Simulation summary

ordered Si0.5Sn0.5 (P-6m2), +1% biaxial strain in the (0001) plane / PET-OMAD-S (machine-learned potential) / mean phonon thermal conductivity κph at a temperature of 300 K 32.64 W/mK / phonon thermal conductivity perpendicular to the c-axis at 300 K 34.64 W/mK / lattice thermal conductivity κL along c at 300 K 28.64 W/mK / isotropic average of the lattice thermal conductivity tensor at 300 K in the absence of isotopic disorder 37.43 W/mK
Ba3In2As3P (C2), at 1 GPa / hybrid DFT (HSE06) (remark: without LO-TO splitting) / ω_max(Γ) 308 cm^-1
MgTlO6I (P312) / DFT (r2SCAN) / cell volume per atom 12.1 Å^3/atom
YAgS2 (Pmm2) / DFT-PBEsol / ΔEf -1.30 eV/atom
BaMgAsBr (P4/nmm) / hybrid DFT (HSE06) / lowest zone-center optical phonon frequency (negative if imaginary) 41.65 cm^-1
Ti3NbN2 (Imm2) / hybrid DFT (HSE06) / computed bandgap 0.00 eV
Sc2Co2MnRuGe4 (C222) / DFT (r2SCAN) (remark: not the ground state) / ΔEf -0.46 eV/atom
LaHg3Al (I4mm), -0.5% biaxial strain in the (001) plane / WC / average DOS within approximately ±0.2 eV of the Fermi level 0.431 states/eV per atom
HfZrMoCo (P4mm) / r²SCAN+SOC / average DOS within approximately ±0.2 eV of the Fermi level 0.842 states/eV per atom / maximum spin magnetic moment on a single atom 1.275 Bohr magnetons / maximum magnitude of the site-projected orbital moment 0.059 Bohr magnetons
Hf4RhIn (P4/mmm) / vdW-DF3-opt2 / cell volume per atom 20.1 Å^3/atom
Ag2MnSbS4 (I-42m) / DFT-PBEsol (remark: doubtful: the cell is unstable against strain in DFT) / c11 75.93 GPa / c12 62.67 GPa / c13 56.30 GPa / c33 66.94 GPa / c44 11.19 GPa
SrMgAg5 (I-4m2) / DFT (r2SCAN) / ρ(300 K) 10.2 uOhm cm
In6PAs4Sb (P3m1) / DFT-PBEsol / ΔEf -0.15 eV/atom
Ti4RhPd (P4/mmm), -3% biaxial strain in the (001) plane / DFT-PBEsol / average DOS within approximately ±0.2 eV of the Fermi level 0.657 states/eV per atom / energy relative to the unstrained structure 14.10 meV per atom / mean in-plane stress σ∥ (positive = tensile) -4.191 GPa
TeSe3O8 (Ama2), -1% uniaxial strain along [010] / HSE06+D3(BJ) (remark: without LO-TO splitting) / ω_max(Γ) 940 cm^-1
CaLi2In (Fm-3m), on the lattice of CaAu2In / WC / average DOS within approximately ±0.2 eV of the Fermi level 0.662 states/eV per atom / mean carrier speed at the Fermi energy 3.983 10⁵ m/s
Be4ZnSe5 (I-4m2) / DFT-PBEsol / me* 0.40 m₀
Ti3MoIr2 (Cmmm), +0.5% biaxial strain in the (001) plane / MACE-MPA-0 (machine-learned potential) / lowest zone-center optical phonon frequency (negative if imaginary) 84.06 cm^-1
Cd2MnS3 (P63mc) / DFT (r2SCAN) (remark: not the ground state) / maximum spin magnetic moment on a single atom 4.435 Bohr magnetons
NaInS2 (P-3m1) / DFT-PBEsol / ΔEf -0.91 eV/atom
AuAgSn4 (P2/m) / hybrid DFT (HSE06) / average DOS within approximately ±0.2 eV of the Fermi level 0.388 states/eV per atom
ZrRhP (F-43m) / DFT (r2SCAN) / cell volume per atom 17.6 Å^3/atom
Mg3BAsO3 (P63/mmc) / DFT (r2SCAN) / D_calc 3.187 g/cc / mean nearest-neighbour (NN) spacing 1.823 Å / a 4.831 Å / cell length c 10.66 Å / Mg-site bond distance averaged over the first neighbor shell 2.232 Å
Ni6SiGa (P4/mmm) / vdW-DF-C09 / average DOS within approximately ±0.2 eV of the Fermi level 1.047 states/eV per atom / maximum spin magnetic moment on a single atom 0.000 Bohr magnetons
Cs2Cd2BrCl5 (Cm) / evGW0@r²SCAN / computed bandgap 5.65 eV
MgZrNi2 (Fm-3m), +1.5% shear strain between [001] and [110] / EV93 / average DOS within approximately ±0.2 eV of the Fermi level 0.745 states/eV per atom / mean carrier speed at the Fermi energy 4.394 10⁵ m/s
V3Ta2NbC6 (P-3m1) / PET-OMAD-S (machine-learned potential) (remark: without LO-TO splitting) / ω_max(Γ) 701 cm^-1
epsilon-FeSi (P213) / PET-OMAD-S (machine-learned potential) / Debye characteristic temperature from elastic data 664.4 K; vs experiment: Debye temperature = 690 K (from elastic constants, ultrasonic elastic constants)
K2GaScO4 (P2/m) / hybrid DFT (HSE06) / computed bandgap 4.94 eV
ZnHfN2 (P3m1), +4.5% uniaxial strain along [0001] / DFT (r2SCAN) / a 3.216 Å / cell length c 5.517 Å / D_calc 9.136 g/cc / mean nearest-neighbour (NN) spacing 2.070 Å / shortest bond length from Zn to its first coordination sphere 1.995 Å / longest center-to-vertex distance in the Zn coordination polyhedron 2.170 Å
ScY3Ag2 (P4/mmm) / rSCAN / average DOS within approximately ±0.2 eV of the Fermi level 0.951 states/eV per atom
Ti2V3C4 (C2/m), at 12 GPa / DFT-PBEsol / cell volume per atom 9.6 Å^3/atom